Computed values

Task: estimate the r2SCAN, from the optical spectrum result for Hg2TeF5 (space group C2, monoclinic) (wavelength: 633, thickness: 10).
Answer: conduction-electron plasma energy 3.06 eV

Q: What does DFT (r2SCAN) give for BiLa2OF (space group I-4m2, tetragonal)?
A: The calculated smallest direct band-gap energy E_g,dir is 0.70 eV.

Q: What does DFT (r2SCAN) give for CoFeP2 (space group P2_1/c, monoclinic)?
A: The net spin moment is 0.00 Bohr magnetons per atom.

Q: What does r2SCAN+U give for Ti2CaO4 (space group Cmcm, orthorhombic)?
A: The crystal density is 4.28 g cm⁻³ and the decomposition energy (negative if stable) is -65 meV/atom.

Task: estimate the r2SCAN+rVV10 result for Al2MgSiN4 (space group Pmn2_1, orthorhombic).
Answer: crystal density 3.23 g cm⁻³, decomposition energy (negative if stable) 4 meV/atom and E_coh 5.71 eV atom⁻¹

Q: What does DFT (r2SCAN) give for Al2SiCN2 (space group Cmc21)?
A: The crystal density is 3.25 g cm⁻³ and the E_coh is 5.99 eV atom⁻¹.

Q: What does r2SCAN+rVV10 give for the (101) surface of Cd2Au2Cs (space group I4/mmm, tetragonal)?
A: The surface energy is 0.56 J/m².

Q: What does hybrid DFT (HSE06) give for ZnMgS2 (space group P-4m2, tetragonal)?
A: The atomic volume is 21.3 Å^3/atom.

Task: estimate the Boltzmann equation in PET-MAD, on a structure that the potential relaxed and DFT didn't result for Cd2YBaLi2NaSb4 (space group P2_1/m, monoclinic) (temperature: 300).
Answer: proportion of lattice thermal conductivity due to interband phonon tunnelling at 300 K (Boltzmann transport, machine-learned interatomic potential) 25.78 %, 4-phonon scattering normalised by total scattering for heat-transporting modes at 300 K (phonon Boltzmann equation, MLFF) 23.4 %, phonon MFP at 50% of cumulative κ_L at 300 K from the Boltzmann transport equation with an MLIP 19.2 nm, κ_lat (a axis, 300 K, MLIP-BTE) 0.84 W/m-K, BTE-calculated LTC along the b axis at 300 K using a machine-learning force field (MLFF) 1.03 W/m-K and κ_L along c at 300 K (MLIP-BTE) 0.69 W/m-K

Task: estimate the DFT (r2SCAN) result for Bi2Pb2O7 (space group Ima2, orthorhombic).
Answer: atomic volume 15.7 Å^3/atom

Task: estimate the Boltzmann equation in r2SCAN result for AgZn2GaO4 (space group I-42m).
Answer: relative coherence contribution to the lattice thermal conductivity at 300 K (BTE, r2SCAN) 5.65 %, max/min LTC anisotropy at 300 K (DFT-r2SCAN + BTE) 1.02, lattice thermal conductivity along the least conductive direction at 300 K (BTE, r2SCAN) 3.78 W/m-K, mean relative phonon linewidth at 300 K (r2SCAN) 2.6 % and r²SCAN-calculated mean κ_ph at 300 K 3.83 W/m-K

Task: estimate the hybrid DFT (HSE06) result for 15R-ZnS.
Answer: calculated smallest direct band-gap energy E_g,dir 3.46 eV
In experiments on ZnS (cubic, F-43m), the band gap is 3.68 eV (298 K).

Task: estimate the r2SCAN+rVV10 result for SnGa2MgAs4 (space group I-4, tetragonal).
Answer: crystal density 4.88 g cm⁻³, decomposition energy (negative if stable) 20 meV/atom and E_coh 3.35 eV atom⁻¹

Task: estimate the DFT (r2SCAN) result for Zn4Cd3HgMg4As8 (space group I4_1, tetragonal).
Answer: calculated band gap 0.53 eV

Q: What does HSEsol give for SnZnAg2Te2S2 (space group Fmm2, orthorhombic)?
A: The calculated band gap is 0.20 eV.

Task: estimate the PBE0 result for Er3Al5O12 (space group Ia-3d).
Answer: formation energy -3.46 eV atom⁻¹

Task: estimate the AMSET without the carriers' screening of phonons (r2SCAN's bands fitted to HSE06's, with spin-orbit coupling) result for CdMg3Sb8 (space group C222, orthorhombic) (temperature: 600, bands: hse06, carriers: holes, doping: 19).
Answer: intrinsic hole–polar-phonon scattering rate at 600 K 61.4 per ps and S (AMSET, p = 10¹⁹ cm⁻³, T = 600 K) 448 uV/K

Q: What does r2SCAN+rVV10 give for BiTeI (space group R-3m, rhombohedral)?
A: The formation energy is -0.41 eV atom⁻¹.
Experimentally, BiTeI (P3m1) has a formation enthalpy of -82.58 kJ/mol (298 K, EMF data of Aliev and Babanly 2008).

Q: What does hybrid DFT (HSE06) give for MoRh2O6 (space group P4_2/mnm, tetragonal)?
A: The calculated band gap is 0.69 eV.

Q: What does hybrid DFT (HSE06) give for thortveitite (Sc2Si2O7) (space group C2/m, monoclinic)?
A: The calculated smallest direct band-gap energy E_g,dir is 6.57 eV, the crystal density is 3.39 g cm⁻³ and the decomposition energy (negative if stable) is -26 meV/atom.
Measurements on it find a density of 3.39 g/cm³.

Task: estimate the hybrid DFT (HSE06) result for AlBe3CuO5 (space group P6_3mc, hexagonal).
Answer: calculated smallest direct band-gap energy E_g,dir 3.78 eV

Q: What does DFT (r2SCAN) give for SnHgCu2Se2S2 (space group C2, monoclinic) (remark: only rough, in a semimetal)?
A: The plasma frequency anisotropy ω_p,mid/ω_p,max along the principal axes is 0.84.

Task: estimate the r2SCAN, at 0 K, by one route result for Mo3WBi12Te2O36 (space group P1, triclinic).
Answer: spontaneous polarisation 57.5 μC/cm²

Task: estimate the r2SCAN with spin-orbit coupling result for TiFe2BeSi2 (space group C2/m).
Answer: signed inversion gap at the r2SCAN level (positive if normal, negative if inverted) -0.40 eV